Calculated properties

According to MACE-MPA-0 (machine-learned potential), B20 CoSi [P213] has a shear modulus (Hill average) of 132.3 GPa, a Young's modulus (Hill average) of 338.1 GPa, an elastic constant C11 of 420.9 GPa, an elastic constant C12 of 170.4 GPa and an elastic constant C44 of 137.2 GPa. In the lab, it shows a C11 of 345.3 GPa (single crystal, 300 K), a C12 of 131.3 GPa (single crystal, 300 K) and a C44 of 115.9 GPa (single crystal, 300 K). According to MACE-MPA-0 (machine-learned potential), tetragonal Cs2InGaSe4 [I-42m] has a shear modulus (Hill average) of 10.04 GPa, a Young's modulus (Hill average) of 25.72 GPa, an elastic constant C11 of 31.92 GPa, an elastic constant C12 of 12.55 GPa, an elastic constant C13 of 4.16 GPa and an elastic constant C33 of 78.77 GPa.